DFT results

With G0W0+BSE, we obtain for Na2MgCl4 (Cmmm, no. 65) a binding energy of the lowest direct exciton of 1.027 eV, an energy of the lowest bright exciton of 7.642 eV and a refractive index at 589 nm with excitons of 1.594. In the lab, Na2MgCl4 (Pbam) shows a refractive index of 1.6 (at 589 nm, greatest principal value). With optPBE-vdW, we obtain for α-B6O a volume of 7.4 Å³ per atom. As measured, it has a volume of 7.37 Å³/atom (diffraction). Calculations on NbWV4 (F-43m, no. 216) with OFR2 yield a volume of 14.4 Å³ per atom. Calculations on ordered Cd0.6Zn0.4Te (I-4m2, no. 119) with DFT-r2SCAN yield an energy of formation of -0.55 eV per atom.